Benchmark for bandylite (Cu[B(OH)4]Cl)

Volume: calculated: r²SCAN+U 9.67 Å³/atom; r²SCAN+rVV10 9.45 Å³/atom; r2SCAN meta-GGA 9.69 Å³/atom | expt.: 9.67 Å³/atom (diffraction)
Lattice constant a: calculated: r2SCAN meta-GGA 6.131 Å | expt.: 6.14 Å (bandylite); 6.19 Å (bandylite, single crystal, Weissenberg X-ray diffraction); 6.171 Å (diffraction)
Lattice constant c: calculated: r2SCAN meta-GGA 5.666 Å | expt.: 5.58 Å (bandylite); 5.55 Å (bandylite); 5.587 Å (diffraction); 5.61 Å (bandylite, single crystal, Weissenberg X-ray diffraction)
Density: calculated: r2SCAN meta-GGA 2.77 g/cm³; r²SCAN+U 2.78 g/cm³; r²SCAN+rVV10 2.84 g/cm³ | expt.: 2.81 g/cm³ (bandylite, from X-ray cell)